Benchmark for Ce3Ru4Al12 (P63/mmc)

Volume
- calculated, r²SCAN: 17.05 Å³/atom
- expt.: 17.14 Å³/atom (diffraction)